Computed values

Q: What does r2SCAN+rVV10 give for brannerite-type thorium titanate?
A: The atomic volume is 12.8 Å³ per atom.
In the lab, ThTi2O6 (C2/m) shows a volume of 12.84 Å³/atom (diffraction).